| compound | symmetry | system | expt. | method | result |
|---|---|---|---|---|---|
| γ′-GaSe | R-3m | - | GaSe (P63/mmc): volume = 24.24 Å³/atom (diffraction) | HSE06+D3 | atomic volume 25.1 Å³/atom |
| LaTi2FeO6 | R3 | neutral Ti-on-La antisite, 40-atom cell | - | DFT-PBEsol | near-Fermi-level density of states (DOS, window half-width ≈ 0.4 eV) 0.412 states/eV per atom; spin polarisation near the Fermi level -61.70 %; net μ_spin per cell 12.94 μB; largest single-site spin moment (m_max) 3.428 μB |
| In4P3As | P3m1 | (11-20) surface, 4.2 Å film | - | DFT-HSE06 | surface energy per unit area 0.47 J/m2 |
| Nb2W6Mo3(110) surface | C2/m | 8.8-Å-thick slab | - | DFT-PBEsol | surface energy per unit area 3.43 J/m2 |